Calculated properties

At the r2SCAN+rVV10 level, MnCN2 (space group Pnma) shows a largest atomic magnetic moment of 4.17 μB, a μ_0M of 0.00 T and a ferromagnetic stabilization energy relative to the lowest competing magnetic order of -67 meV per magnetic atom.

At the r2SCAN+U level, Cs12Cr5O16F7 (space group R-3m) (remark: the magnetic order is undecided) shows a largest atomic magnetic moment of 2.42 μB, a μ_0M of 0.04 T and a ferromagnetic stabilization energy relative to the lowest competing magnetic order of 0.0 meV per magnetic atom.

At the DFT-r2SCAN level, the manganese rhodium telluride Mn3Rh4Te (space group R-3m) shows a largest atomic magnetic moment of 4.07 μB, a μ_0M of 1.46 T, a Fermi-level spin polarization magnitude of 100 % and a ferromagnetic stabilization energy relative to the lowest competing magnetic order of 25 meV per magnetic atom.

At the DFT-r2SCAN level, the rhenium manganese boride ReMnB (space group P6222) shows a largest atomic magnetic moment of 2.98 μB, a μ_0M of 0.00 T, a Fermi-level spin polarization magnitude of 0.0 % and a ferromagnetic stabilization energy relative to the lowest competing magnetic order of -188 meV per magnetic atom.

At the DFT-r2SCAN level, CuFeO2 (space group I-4m2) shows a largest atomic magnetic moment of 3.53 μB, a μ_0M of 0.00 T and a ferromagnetic stabilization energy relative to the lowest competing magnetic order of -330.1 meV per magnetic atom. Experimentally, CuFeO2 (delafossite, rhombohedral, R-3m) has a saturation moment per atom of 1.25 μB (powder, in a saturating field, 8 K, pulsed-field magnetization). Experimentally, CuFeO2 (R-3m) has an ordered moment of 4.4 μB (for Fe, by neutron diffraction).

At the DFT-r2SCAN level, Mn2Cr2VSe6 (space group R-3) shows a largest atomic magnetic moment of 4.29 μB, a μ_0M of 0.69 T and a ferromagnetic stabilization energy relative to the lowest competing magnetic order of -59.6 meV per magnetic atom.

At the DFT-r2SCAN level, LaZrAs (space group I4/mmm) shows a largest atomic magnetic moment of 0.22 μB, a μ_0M of 0.00 T, a Fermi-level spin polarization magnitude of 0.0 % and a ferromagnetic stabilization energy relative to the lowest competing magnetic order of -3 meV per magnetic atom.

According to DFT-PBE, the iron gallium arsenide Fe6GaAs (space group P4/mmm) has a largest atomic magnetic moment of 2.56 μB, a μ_0M of 1.42 T, a Fermi-level spin polarization magnitude of 17 % and a ferromagnetic stabilization energy relative to the lowest competing magnetic order of 86 meV per magnetic atom.

According to DFT-HSE06, the cesium chromium tungsten chloride CsCrWCl6 (space group Cm) has a largest atomic magnetic moment of 3.39 μB and a μ_0M of 0.00 T.

At the r2SCAN+U level, KVTcO5 (space group P21/m) shows a largest atomic magnetic moment of 1.21 μB, a μ_0M of 0.00 T and a ferromagnetic stabilization energy relative to the lowest competing magnetic order of -316 meV per magnetic atom.

According to DFT-r2SCAN, the lithium cadmium manganese nitride Li2CdMn4N4 (space group Pmm2) (remark: the magnetic order is undecided) has a largest atomic magnetic moment of 3.06 μB, a μ_0M of 0.00 T, a Fermi-level spin polarization magnitude of 0.0 % and a ferromagnetic stabilization energy relative to the lowest competing magnetic order of -171 meV per magnetic atom.

According to HSE06+D3, Mg3Fe2O4(OH)4 (space group P-3m1) has a largest atomic magnetic moment of 3.68 μB, a μ_0M of 0.00 T and a ferromagnetic stabilization energy relative to the lowest competing magnetic order of -194 meV per magnetic atom.